Computed values

Task: estimate the vdW-DF3-opt2 result for C15 Mo2Zr in Fd-3m.
Answer: enthalpy of formation -0.13 eV/atom
Measurements on Mo2Zr (Fd-3m) find a formation enthalpy of -17.4 kJ/mol (powder, high-temperature direct synthesis calorimetry).

Task: estimate the B3LYP result for alpha-GeS.
Answer: enthalpy of formation -0.28 eV/atom
Experimentally, it has a formation enthalpy of -69 kJ/mol, or -0.358 eV/atom (orthorhombic).

Q: What does r2SCANh give for monoclinic Tl2Te in C2/c?
A: The calculated minimum direct band gap is 1.24 eV.

Q: What does optB88-vdW give for cubic ZrBaO3 (remark: without LO-TO splitting)?
A: The maximum zone-center phonon frequency (no LO-TO splitting) is 496 cm^-1.
When it is measured, the highest zone-centre phonon is 516 cm⁻¹ (cubic perovskite, single crystal, infrared reflectivity with Kramers-Kronig analysis).

Q: What does vdW-DF2 give for monoclinic MnCuO2 in C2/m (remark: in its own antiferromagnetic order)?
A: The total magnetic moment per atom is 0.00 μ_B/atom.

Task: estimate the r2SCAN+D3 result for C14 ScMn2 in P63/mmc.
Answer: spin moment at the Mn site 3.29 μ_B

Task: estimate the revPBE result for monoclinic NaAsS2 in P2_1/c (remark: it relaxed far from the starting structure).
Answer: length of lattice vector a 6.207 Å, unit-cell edge length b 12.093 Å, unit-cell parameter c 5.767 Å and angle between the a and c axes 87.52 deg

Q: What does DFT-PBEsol give for tetragonal Mn2BaAs2 in I4/mmm?
A: The P-wave velocity is 4.02 km/s, the v_T is 2.35 km/s and the T_Debye is 281 K.
In the lab, it shows a Debye temperature of 246 K (tetragonal ThCr2Si2-type, calorimetric, low-temperature heat capacity).

Q: What does BEEF-vdW give for chalcopyrite AlAgSe2?
A: The enthalpy of formation is -0.62 eV/atom.

Q: What does r2SCAN+U give for rutile NiF2 in P42/mnm?
A: The isotropic shear modulus is 43.1 GPa, the E_iso is 116 GPa, the Poisson coefficient ν in the isotropic approximation is 0.345, the C11 is 146 GPa, the C12 is 119 GPa and the C13 is 96.0 GPa.
When it is measured, the shear modulus is 45.9 GPa (rutile, 300 K, Hill average from single-crystal elastic constants, ultrasonic pulse), the Poisson's ratio is 0.331 (rutile, 300 K, Hill average from single-crystal elastic constants, ultrasonic pulse), the C11 is 145 GPa (300 K, ultrasonic pulse superposition), the C12 is 110.4 GPa (300 K, ultrasonic pulse superposition) and the C13 is 90.9 GPa (300 K, ultrasonic pulse superposition).

Task: estimate the HSE06+D3 result for hambergite (Be2BO4H).
Answer: ε_s 4.6

Q: What does DFT-HSE06 give for rhombohedral CrPdO2 in R-3m?
A: The enthalpy of formation is -1.64 eV/atom.

Q: What does BEEF-vdW, with its ensemble's spread give for cubic NaH in Fm-3m?
A: The enthalpy of formation is -0.23 eV/atom.
In the lab, it shows a formation enthalpy of -13.7 kcal/mol (rock-salt, 298 K).

Q: What does AM05 give for C14 Laves phase Fe2Nb in P6_3/mmc?
A: The spin moment at the Nb site is 0.09 μ_B and the spin moment at the Fe site is 0.73 μ_B.

Task: estimate the DFT-PBE result for half-Heusler SnCoTi.
Answer: length of lattice vector a 5.953 Å
When SnCoTi (F-43m) is measured, a = 5.997 Å (diffraction).

Task: estimate the HSEsol result for CeCo3B2 in P6/mmm.
Answer: T_Debye 572 K
As measured, it has a Debye temperature of 278 K (calorimetric, specific heat).